[PET-MAD-S 1.6 (machine-learned potential)] In7P4As3 (Cm): enthalpy of formation = -0.37 eV atom⁻¹
[RPBE] intermetallic PtCu5 (P4/mmm, #123): density of states within about 0.2 eV of the Fermi energy = 0.352 states/eV per atom
[PET-OMat-S (machine-learned potential)] cesium hexabromostannate(IV) (Cs2SnBr6) (Fm-3m, #225), keeping the Cs2SnI6 lattice: second-order elastic constant C11 = 3.80 GPa, second-order elastic constant C12 = 0.65 GPa, second-order elastic constant C44 = -1.54 GPa
[PET-OMAD-S (machine-learned potential)] CsCl-type ScCu: vL (polycrystal) = 5.152 km s⁻¹, transverse elastic wave velocity in the polycrystal = 2.734 km s⁻¹, Debye temperature ΘD from the average sound velocity = 357.1 K
[rSCAN] scandium oxysulphide (Sc2O2S) (P6_3/mmc, #194), uniaxial strain ε = +1% along [1-100]: electron effective mass m* = 0.79 m0
[PBEsol] barium aluminum tantalate (Ba2AlTaO6) (P4/mmm, #123) (remark: doubtful): directionally averaged hole effective mass (harmonic mean) = 1.353 m0
[PBEsol] intermetallic MgPd6Au (P4/mmm, #123): enthalpy of formation = -0.26 eV atom⁻¹
[SevenNet-l3i5 (machine-learned potential)] lead zinc telluride PbZnTe2 (P3m1, #156): lowest Γ-point phonon frequency excluding acoustic modes (imaginary reported as negative) = 17.47 cm⁻¹
[GFN1-xTB (tight binding)] Sn2Ge5Si5 (P3m1, #156) (remark: without LO-TO splitting): maximum zone-center phonon frequency (no LO-TO splitting) = 385 cm⁻¹
[PET-OMat-S (machine-learned potential)] SnCSi6 (R3m, #160): mean atomic volume = 19.0 A^3/atom
[PBE] iron cobalt boride FeCoB (Ima2, #46), -3% (001) biaxial strain: density of states within about 0.2 eV of the Fermi energy = 0.708 states/eV per atom, spin polarization near EF = -18.85 %, largest on-site spin moment = 2.017 Bohr magnetons, mean biaxial stress (tension positive) = -13.94 GPa
[rev-vdW-DF2] niobium tungsten sulfide NbWS4 (P-6m2, #187), +0.8% (0001) biaxial strain: density of states within about 0.2 eV of the Fermi energy = 0.445 states/eV per atom, strain energy = 1.827 meV atom⁻¹, mean biaxial stress (tension positive) = 2.064 GPa
[PBEsol] RuCoNi (P3m1), +2% biaxial strain in the (0001) plane: cell length a = 2.608 Å, lattice parameter c = 6.043 Å, ρ_calc = 10.20 g/cm3, average nearest-neighbor distance = 2.482 Å, shortest Co nearest-neighbour distance = 2.468 Å, distance from Co to its farthest first-shell neighbor = 2.608 Å
[PBE+D3(BJ)] Ge2SiN4 (Cc, #9), (001) biaxial strain, ε∥ = -1.5%, ε⊥ = 0: electron effective mass m* = 0.32 m0
[PBE+D3(BJ)] CsSnClI2 (Pmmm, #47), uniaxial strain ε = -1.5% along [010]: mean atomic volume = 41.2 A^3/atom
[PBEsol] NaCl-type lithium hydride: average ε∞ = 4.697, static refractive index n(0) averaged over directions = 2.167, refractive index difference ne − no = 0.000 [experiment: electronic permittivity 3.6 (low temperature), refractive index 1.9847 (at 589.2 nm, 298 K, prism refraction)]
[PBE] manganese zinc tin oxide MnZnSn2O6 (R3, #146) (remark: doubtful): density of states within about 0.2 eV of the Fermi energy = 0.057 states/eV per atom, spin polarization near EF = 81.76 %
[MACE-MPA-0 (machine-learned potential)] Cu2In2SnSb (P-4m2): lowest Γ-point phonon frequency excluding acoustic modes (imaginary reported as negative) = 49.44 cm⁻¹
[r²SCAN+D3(BJ)] BiSbS3 (C2/m): average S-site bond length (first coordination sphere) = 2.588 Å
[WC] PbSnSbBi (R3m, #160), under 1.5 GPa: density of states within about 0.2 eV of the Fermi energy = 0.584 states/eV per atom
[PET-OMAD-S (machine-learned potential)] hafnium tungsten oxide Hf3WO8 (P-4m2, #115): mean atomic volume = 10.5 A^3/atom
[PBE] aluminum gallium sulfide Al3GaS6 (R3, #146), uniaxial [0001] strain of +2.25%, laterally clamped (remark: without LO-TO splitting): maximum zone-center phonon frequency (no LO-TO splitting) = 367 cm⁻¹
[PBE] magnesium zinc oxide MgZn2O3 (R3, #146), under 15 GPa: electron effective mass m* = 0.26 m0
[PBE] FeAl (Pm-3m), +2% biaxial strain in the (001) plane: ρ_calc = 5.643 g/cm3, average nearest-neighbor distance = 2.512 Å, shortest Fe nearest-neighbour distance = 2.512 Å, distance from Fe to its farthest first-shell neighbor = 2.512 Å, strain perpendicular to the (001) plane = -2.207 % [experiment: unstrained FeAl (ordered bcc, Pm-3m): density 5.37 g/cm³]